[GGA-PBEsol] ordered CdSe0.2Te0.8(11-20) (space group R3m, no. 160), 6.8 Å film: ionization energy = 5.32 eV
[WC] Sc2AgTiN4 (space group P-6m2, no. 187), neutral titanium on the silver site, 32-atom cell, from the pure elements (remark: doubtful: it includes the strain energy of another functional's geometry): formation energy = -7.43 eV
[GGA-PBEsol] GeTi2O6(001) (space group C2, no. 5), 17.8 Å film: surface energy = 1.56 J/m²
[GGA-PBEsol] TiIrSi2(010) (space group P2_1/m, no. 11), 8.0 Å film: density of states within about 0.2 eV of the Fermi level = 0.622 states/eV per atom
[GGA-PBEsol] Al3In2BN6 (space group P1, no. 1): longitudinal speed of sound in a polycrystal = 8.142 km/s, transverse speed of sound in a polycrystal = 4.588 km/s, elastic Debye temperature = 685.7 K
[GGA-PBE] Na6CdCl8 (space group Fm-3m, no. 225): theoretical band gap = 4.12 eV
[PBE+D3(BJ)] InSbSeTe2 (space group Cm, no. 8), neutral antimony vacancy (site 1 of 2), 30-atom cell (remark: doubtful): net spin moment of the cell = 0.318 μB, largest spin moment on one atom = 0.044 μB
[GGA-PBE] GeSi4C (space group Imm2, no. 44), neutral silicon on the germanium site, 30-atom cell, from the pure elements: formation energy = -0.46 eV
[GGA-PBEsol] TaS2, sheet: work function = 5.94 eV
[GGA-PBE] PdTeSe(010) (space group C2/m, no. 12), 5.9 Å film: mean distance to the nearest neighbour = 2.549 Å, distance between the film's outermost nuclei = 3.732 Å, shortest distance between two atoms = 2.465 Å
[GGA-PBE] CoNiSi2(010) (space group Pmc2_1, no. 26), 11.7 Å film: mean distance to the nearest neighbour = 2.257 Å, distance between the film's outermost nuclei = 10.67 Å, shortest distance between two atoms = 2.212 Å
[PBE0@PBE] NaH (space group Fm-3m), (110) surface, 3.4 Å film: ionization energy = 5.39 eV
[r²SCAN] ordered Hf0.5Zr0.5N (space group C2/m, no. 12): density of states within about 0.2 eV of the Fermi level = 0.248 states/eV per atom
[r²SCAN] TaWN2(100) (space group Pmn2_1, no. 31), 9.2 Å film: density of states within about 0.2 eV of the Fermi level = 0.377 states/eV per atom
[WC] wurtzite AlP(11-20), 9.7 Å film: electron affinity = 4.03 eV
[GGA-PBEsol] SrCaCu2O4 (space group P4/mmm, no. 123), neutral oxygen vacancy, 32-atom cell: density of states within about 0.4 eV of the Fermi level = 0.180 states/eV per atom
[LDA] Mo4S2SeTe5 (space group Pm, no. 6), neutral tellurium vacancy (site 5 of 5), 24-atom cell, from the pure elements (remark: doubtful: it includes the strain energy of another functional's geometry): formation energy = 3.17 eV
[PBE+D3] ordered Al0.5In1.5S3 (space group R3, no. 146), tin incorporated on the aluminum sublattice, 1 in 4 (remark: doubtful: the moment doesn't fit the electron count, so bands are partly filled on this k-mesh): net spin moment of the cell = 0.768 μB, largest spin moment on one atom = 0.150 μB
[GGA-PBEsol] ordered Sc0.5In0.5N (space group P4/mmm, no. 123): lattice constant a = 3.214 Å, lattice constant c = 4.600 Å, density = 6.564 g/cm³, mean distance to the nearest neighbour = 2.272 Å, shortest distance between two atoms = 2.272 Å
[LDA] RuB2 (space group Pmmn), (100) surface, 4.3 Å film (remark: doubtful: it includes the strain energy of another functional's geometry): surface energy = 3.20 J/m²
[GGA-PBEsol] ramsdellite MnO2 (remark: not the ground state): formation energy = -1.74 eV per atom; vs expt.: formation enthalpy = -520.1 kJ/mol, or -1.797 eV/atom (orthorhombic, 298 K)
[GGA-PBEsol] Zr6AlSn (space group Pm-3), neutral Sn vacancy, 32-atom cell: density of states within about 0.4 eV of the Fermi level = 1.200 states/eV per atom
[GGA-PBE] SnGeSb2Se5 (space group Cm, no. 8): density = 5.351 g/cm³, mean distance to the nearest neighbour = 2.691 Å, lattice constant a = 13.23 Å, lattice constant b = 5.825 Å, lattice constant c = 9.389 Å, β of the conventional cell = 134.7 °
[GGA-PBE] NaLaHfZrO6 (space group I-4, no. 82): volume = 13.7 Å³ per atom
[r²SCAN] TiAs(11-20) (space group P6_3/mmc, no. 194), 7.2 Å film: work function = 4.41 eV
[GGA-PBE] AgNO3 (space group R3c) (remark: doubtful: this method may have relaxed the cell to another structure than the given one): lattice constant a = 5.214 Å, lattice constant c = 17.70 Å; vs expt.: a = 5.16, c = 16.58 Å (diffraction structure determination)
[PBE0@PBE] In4Ga2Se3S3, sheet: theoretical band gap = 2.92 eV
[LDA] BiSbSeTe2 (space group R3m, no. 160), sheet, 1 layer (remark: doubtful): electron affinity = 4.67 eV
[vdW-DF-cx] NbSe2 (space group P6_3/mmc, no. 194), sheet, 3 layers: density of states within about 0.2 eV of the Fermi level = 0.898 states/eV per atom
[GGA-PBE] CuAu-ordered GaAs0.5P0.5: volume = 22.2 Å³ per atom
[PBE+D3] phase III KNO3(11-20), 11.0 Å film (remark: doubtful: it includes the strain energy of another functional's geometry): surface energy = 0.29 J/m²
[GGA-PBE] Fe4Ni3PdB8 (space group Cm, no. 8): formation energy = -0.28 eV per atom